According to PET-OMat-S (machine-learned potential), Ti3SiC4 (P-43m) has a bulk modulus B0 of 163 GPa.
At the r2SCAN meta-GGA level, yuanjiangite (AuSn) shows a volume per atom of 22.9 Å³/atom. Experimentally, it has a volume of 22.35 Å³/atom (diffraction).
According to DFT (PBEsol), CsNaPb2Br6 (P4/mmm) has an average electron effective mass of 0.21 m_0.
According to MACE-MPA-0 (machine-learned potential), cubic LaCoO3 (at p = 7.5 GPa) has a volume per atom of 11.2 Å³/atom. As measured, LaCoO3 (Pm-3m) at ambient pressure has a volume of 11.15 Å³/atom (diffraction).
At the DFT (PBE) level, fluorite-type NiSi2 (+3% isotropic strain within the (001) plane) shows a lowest zone-centre optic mode frequency (negative when imaginary) of 274.4 cm-1.
According to r2SCAN meta-GGA, TaV4WC6 (P-6) (+0.8% isotropic strain within the (0001) plane) has an ε⊥ (normal to the (0001) plane) of -0.335 %.
At the PET-MAD-S 1.6 (machine-learned potential) level, TiMoN2 (P-6m2) (ordered, space group P-6m2, 6% unlike pairs) shows a ΔE relative to the P-6m2 ordered structure (12% unlike pairs) of 5.547 meV/atom.
According to PBE+D3(BJ), MgCdZn4O6 (Cm) (-2.4% uniaxial strain along [010], other dimensions held) has a directional harmonic mean hole mass ⟨1/mh*⟩⁻¹ of 0.477 m_0.
According to rev-vdW-DF2, Ga2SeTe2 (R-3m) has a volume per atom of 25.0 Å³/atom.
According to DFT (PBEsol), Mn2CrO4 (C2/c) has a formation energy of -1.75 eV/atom.
At the PBE+D3 level, Ag2Cu2Cl3Br (Pmm2) (remark: doubtful: it includes the strain energy of another functional's geometry) shows a formation energy of -0.36 eV/atom.
At the optB88-vdW level, AgPt3Au2 (C2) (+1.6% isotropic strain within the (001) plane) shows a DOS within ~0.2 eV of EF of 0.686 states/eV per atom.
At the DFT (PBE) level, Ti3Sn (Pm-3m) (remark: doubtful) shows a Fermi velocity averaged over the Fermi surface of 1.838 10⁵ m/s.
At the DFT (PBEsol) level, PbSrTi2O6 (Amm2) shows a calculated energy gap of 2.24 eV. When Pb0.5Sr0.5TiO3 (alloy) is measured, the optical gap is 3.55 eV (film).
At the r²SCAN+D3(BJ) level, BaCuGaP2 (I-4m2) (remark: doubtful) shows a DOS within ~0.2 eV of EF of 0.070 states/eV per atom.
At the DFT-LDA level, CsCr2O6 (Fd-3m) shows a DOS within ~0.4 eV of EF of 0.492 states/eV per atom, a spin polarization around the Fermi energy of 33.63 % and a max. atomic spin moment ms of 0.292 Bohr magnetons.